Simulation summary

With DFT-LDA, we obtain for NaNbSe2 in P63/mmc a cell volume per atom of 19 A^3/atom. Experimentally, it has a volume of 20.10 Å³/atom (diffraction).